Crystal  Symmetry  System  Functional  Remark  Result  experimental value
Cd2 Hg1 Mg2 Se5  Imm2, No. 44  -  TASK  -  CBM effective mass 0.22 mₑ  -
As3 Ga2 In2 P1  P3m1, No. 156  uniaxial strain ε = +2.4% along [0001]  r2SCAN  -  strain energy E_s 5.796 meV/atom; uniaxial normal stress (compression negative) 3.044 GPa  -
Al1 Ga1 Se1 Te2  Cc, No. 9  -  PET-MAD-S 1.6+D3(BJ) (machine-learned potential)  -  highest zone-center phonon frequency of the computed cell 392.2 1/cm; ΔE_mix vs. Cc GaAlSe3 and Cc GaAlTe3 3.056 meV/atom  -
B2 N1 P1  P-4m2, No. 115  -  r2SCAN  -  CBM effective mass 0.32 mₑ  -
Pt2 Se7 Te1 Zr2  P3m1, No. 156  uniaxial strain ε = +1% along [1-100]  r2SCAN+D3(BJ)  -  volume 24 Å3/atom  -
dititanium nitride  P-3m1, No. 164  [11-20]–[1-100] shear strain: +1.2%  MS-B86bl  -  density of electronic states g(E) within roughly 0.2 eV on either side of the Fermi level 0.958 states/eV per atom; mean Fermi velocity ⟨v_F⟩ 2.332 10⁵ m/s; strain energy E_s 0.817 meV/atom; shearing stress (τ) 1.779 GPa  -
Ba1 Cu4 Pt2  I4/mmm, No. 139  -  HSE06  -  computed bandgap energy 0.0 eV  -
Al2 Co3 Mo1  P4/mmm, No. 123  -  r2SCAN  -  volume 12 Å3/atom  -
Ca2LaTaO6  R-3  -  SevenNet-l3i5+D3(BJ) (machine-learned potential)  -  C44 54.36 GPa; Voigt-Reuss-Hill Poisson ratio ν_VRH 0.299; polycrystalline longitudinal elastic wave velocity v_l 5.944 km s⁻¹; speed of sound (shear waves, polycrystal) 3.183 km s⁻¹; θ_D^el 434.3 K  -
Pd1 Ta2  P4/nmm, No. 129  -  PBEsol  -  bulk resistivity × MFP, basal plane 7.655 10⁻¹⁶ Ω m²; out-of-plane (c-axis) ρλ product 15.15 10⁻¹⁶ Ω m²; Voigt-Reuss-Hill Poisson ratio ν_VRH 0.344; polycrystalline longitudinal elastic wave velocity v_l 4.514 km s⁻¹; speed of sound (shear waves, polycrystal) 2.202 km s⁻¹; θ_D^el 288.8 K  -
Al3 Ca1  Fm-3m, No. 225  -  HSE06  -  computed bandgap energy 0.0 eV  -
Ba1 Ga2 In2  I4/mmm, No. 139  under 4 GPa pressure  r2SCAN  -  volume 24 Å3/atom  -
Nb2 Si2 Ti1 Zr1  I4mm, No. 107  -  r2SCAN  -  computed bandgap energy 0.0 eV  -
Mg2BeTe3  Cc  -  PBEsol  -  volume 29 Å3/atom  -
F2 In1 Tl1  Imma, No. 74  -  r2SCAN+rVV10+SOC  doubtful  hole effective mass m_h* harmonically averaged over directions 0.947 mₑ  -
TiO2  Pna21  +2% uniaxial strain along [010]  LDA+U  -  volume 24 Å3/atom  unstrained TiO2 (P42/mnm): volume 10.41 Å³/atom (diffraction)
Sc2GaAl  Fm-3m  -  r2SCAN  -  volume 19 Å3/atom  -
Cs4 S1 Se1  R-3m, No. 166  -  PBEsol  -  computed bandgap energy 1.9 eV  -
Ag2In  Cmcm  -  r2SCAN  -  density of electronic states g(E) within roughly 0.2 eV on either side of the Fermi level 0.263 states/eV per atom; intraband plasma frequency ω_p (isotropic average) 7.939 eV; direction-averaged resistivity scaling figure of merit (ρ_0λ) 10.32 10⁻¹⁶ Ω m²  -
tetragonal yttrium orthoniobate  I4_1/a, No. 88  uniaxial strain ε = +0.75% along [001]  r2SCAN  -  frequency of the lowest Γ-point optical mode (negative values denote imaginary frequencies) 107.5 1/cm; direction-averaged optical dielectric constant 4.405; orientationally averaged refractive index in the long-wavelength limit 2.099; Δn (n_e − n_o) -0.062  -
cubic spinel MgV2O4  -  +1% (001) biaxial strain  MACE-MPA-0 (machine-learned potential)  not the ground state; without LO-TO splitting  highest optical phonon frequency at Γ 567 1/cm  -
titanous fluoride  Pm-3m, No. 221  -  optB88-vdW  -  magnetic moment per atom 0.2 μB per atom  -
As1 Mg1 Na1 O4  I-4, No. 82  -  WC  -  volume 15 Å3/atom  -
Cd3ZnTe4  R3m  -  PBEsol  -  heat of formation -0.4 eV/atom  -